Calculated properties

Compound, Space group, System, Functional, Remark, Result, observed
zinc-blende GaP, F-43m, "(110) surface, 13.5 Å film", HSE06@PBE, -, ionization potential 5.74 eV, ionisation energy 6.01 eV ((110) face)
Bi2 Sb2 Se3 Te3, -, atomically thin sheet, WC, -, calculated band gap 0.82 eV, -
La5 O9 Y1, "R3, rhombohedral", "N replacing O (site 2 of 5), 1 out of 18", PBE, -, net spin moment of the cell 1 μB; largest spin moment on one atom 0.434 μB, -
Ge1 O4 Si1, "Cmmm, orthorhombic", "neutral missing Ge atom, 24-site supercell", PBE, -, mean outward shift of the defect site's first shell of neighbours 0.080 Å; largest shift of a host atom 0.137 Å, -
Al5 Co2, "C2/m, monoclinic", -, PBE, -, density of states within about 0.4 eV of the Fermi level 0.413 states/eV per atom, -
As2 Ga2 In1 Sb1, "P3m1, trigonal", "Bi replacing Sb, 1 out of 4", PBE, -, density of states within about 0.4 eV of the Fermi level 0.038 states/eV per atom, -
face-centered cubic Ag(001), -, 6.2 Å slab, PBEsol, -, work function 4.44 eV, "work function 4.64 eV (fcc, single crystal, (001) face)"
Co1 Cu1, "R-3m, rhombohedral", -, EAM (force field), -, shear modulus (Hill average) 61.04 GPa; Young's modulus (Hill average) 159.9 GPa; elastic constant C11 253.1 GPa; elastic constant C12 102.7 GPa; elastic constant C13 74.06 GPa; elastic constant C33 256.4 GPa, -
As2Te3, -, "Si substituting for As (6-fold site) in a sheet, 1 in 12", PBE+rVV10L, -, work function 4.43 eV, -
antifluorite Rb2Se, Fm-3m, -, PBE, -, volume 44.5 Å³ per atom, volume 42.97 Å³/atom (diffraction)
Ga1 N2 Sc1(010), "Pmmn, orthorhombic", 9.0 Å slab, revTPSS, doubtful: it includes the strain energy of another functional's geometry, surface energy 1.06 J/m², -
GaS, R-3m, "sheet, 2 layers", PBE0+D3(BJ)-ATM, -, calculated smallest direct gap 3.750 eV, "GaS (3-layer polytype, R-3m): band gap 2.55 eV (film, room-temperature photoluminescence)"
Al3 As1 Ga1 P3, "Cm, monoclinic", -, PBE+rVV10L, -, calculated band gap 1.48 eV, -
VAsO5, P-1, "sheet, 2 layers", LDA+U, -, ionization potential 8.59 eV, -
Mg2Si, -, "(110) film, about 11 Å thick, with Pb for the outermost Mg", PBE, -, mean distance to the nearest neighbour 2.752 Å; height between the outermost atoms 9.786 Å; distance from a replaced site to the nearest atom of the rest of the film 2.817 Å, -
As1 Te1 Th1, "P4/nmm, tetragonal", -, SevenNet-l3i5 (machine-learned potential), -, bulk modulus 67 GPa, -
C1 N2 Ta6, "P-31m, trigonal", "S replacing N, 1 out of 6", PBEsol, -, density of states within about 0.4 eV of the Fermi level 0.359 states/eV per atom, -
Si1 Yb1, "Cmcm, orthorhombic", -, r2SCAN, 4f levels left out, calculated band gap 0.00 eV, -
Co1 Ni1 Pt1(100), "Imm2, orthorhombic", 6.6 Å slab, PBE, -, net moment 1.04 μB per atom, -
C2Si, P3m1, -, SCAN, -, calculated smallest direct gap 3.048 eV, -
Cd1 Pb1 Te2, "R-3m, rhombohedral", -, MACE-MPA-0 (machine-learned potential), -, bulk modulus 42 GPa, -
Ca1 Cd3, "Pm-3m, cubic", -, PBE, doubtful, mean Fermi velocity 8.026 10⁵ m/s, -
Cd1 Hg1 Te2, -, "(11-20)-oriented film, thickness ≈ 9 Å, indexed as {110} in the underlying cubic cell, S substituted for the outermost Te", HSE06, -, ionization potential 5.86 eV, -
Pt1 Sb1 Y1, "F-43m, cubic", -, r2SCAN, -, calculated band gap 0.46 eV, band gap 0.16 eV (high-temperature resistivity)